Computed values

BC2N (P2221, orthorhombic) was studied in PBE0, where its computed smallest direct gap equals 4.100 eV.
BaSrCa2Ti4O12 (I4/mmm, tetragonal) ((001)-plane biaxial strain: +3%) was studied in rigid-ion Morse (force field), where its energy relative to the unstrained cell equals 16.31 meV/atom and its mean in-plane stress, positive in tension equals 6.951 GPa.
Within DFT-PBEsol, Hg2AsCl (R3m, rhombohedral) is found to have a volume of 29.8 Å³/atom.
HgZnS2 (Cm, monoclinic) (uniaxial strain ∥ [010]: +3%, transverse dimensions constant) was studied in DFT-r2SCAN, where its mean distance to the nearest neighbour equals 2.429 Å, its shortest distance from Hg to its first shell of neighbours equals 2.531 Å and its longest distance from Hg to its first shell of neighbours equals 2.582 Å.
Within DFT-PBEsol, Hf2Nb3C5 (R-3m, rhombohedral) is found to have a volume of 11.4 Å³/atom.
Within DFT-PBE, MgTaO3 (Pm-3m, cubic) is found to have a lowest optical phonon at the zone centre (negative if imaginary) of -175.9 cm⁻¹.
NaAl2As2 (R-3m) was studied in optB88-vdW, where its density of states within about 0.2 eV of the Fermi level equals 0.196 states/eV per atom.
When unstrained PbSe0.5Te0.5 (alloy, Fm-3m) is measured, the band gap is 0.3 eV (300 K, optical gap). Within revPBE, Pb2SeTe (P3m1, trigonal) (cell parameters taken from Hg2SeTe) is found to have a computed band gap of 0.00 eV.
Within DFT-PBE, Pb7SnS4Se4 (Cmmm, orthorhombic) (remark: without LO-TO splitting) is found to have a highest zone-center phonon frequency of 205 cm-1.
Experiment gives unstrained YbSe (Fm-3m) a volume of 26.09 Å³/atom (diffraction). rock-salt ytterbium(II) selenide (Fm-3m, cubic) ((001)-plane biaxial strain: +2%) was studied in TPSS, where its volume equals 26.5 Å³/atom.
Within MACE-MPA-0 (machine-learned potential), ScAl3O6 (R3, rhombohedral) ((0001)-plane biaxial strain: -1%) is found to have an energy relative to the unstrained cell of 2.851 meV/atom and a mean in-plane stress, positive in tension of -4.919 GPa.
ScTe2Sb3Se (R3m, rhombohedral) ((10-10)-plane biaxial strain: -3%) was studied in PET-OMat-S (machine-learned potential), where its energy relative to the unstrained cell equals 6.233 meV/atom and its mean in-plane stress, positive in tension equals -1.086 GPa.
lutetium orthotantalate (P2/c, monoclinic) was studied in HSE06@PBE, where its computed band gap equals 6.26 eV.
erbium monosulfide (F-43m, cubic) ((001)-plane biaxial strain: -2.25%) was studied in PET-OMat-S (machine-learned potential), where its energy relative to the unstrained cell equals 6.131 meV/atom and its mean in-plane stress, positive in tension equals -1.482 GPa.
GeZr3O8 (P-4m2, tetragonal) (cell parameters taken from HfZr3O8) was studied in DFT-PBEsol, where its mean distance to the nearest neighbour equals 2.032 Å and its mean distance from the Ge site to its 4 nearest neighbours equals 1.997 Å.
Within GFN1-xTB (tight binding), WSSe (P3m1, trigonal) (-1.5% uniaxial strain parallel to [11-20]) is found to have an energy relative to the unstrained cell of 2.511 meV/atom and a uniaxial stress, positive in tension of -3.049 GPa.
HfGe2Si3N8 (C2, monoclinic) was studied in MACE-MPA-0 (machine-learned potential), where its volume equals 11.2 Å³/atom.
Pb2NbTiO6 (P4mm, tetragonal) was studied in DFT-PBE, where its volume equals 13.1 Å³/atom.
Within HSE06@PBE, KMgAs (P63mc, hexagonal) is found to have a computed band gap of 0.98 eV.
In experiments on TiC (Fm-3m), the volume is 10.13 Å³/atom (diffraction). zinc-blende TiC (F-43m) was studied in LDA+SOC, where its volume equals 12.5 Å³/atom.
Hf3Zr4Sn (Pmm2, orthorhombic) (+4.5% uniaxial strain parallel to [001]) was studied in DFT-PBE, where its longest distance from Hf to its first shell of neighbours equals 3.342 Å and its mean transverse strain equals -1.345 %.
Within DFT-PBEsol, Cu2InAlO4 (C2/m) (+1% biaxial strain in the (010) plane, other dimensions held) is found to have an energy relative to the unstrained cell of 2.868 meV/atom and a mean in-plane stress, positive in tension of 4.167 GPa.
Within MS2, NbMo3S8 (Pmm2, orthorhombic) (+3% [100]/[001] shear strain) is found to have a computed band gap of 0.00 eV.
Within DFT-r2SCAN, RbSn2As3O12 (R-3, rhombohedral) is found to have a mean electron effective mass of 0.41 m_e.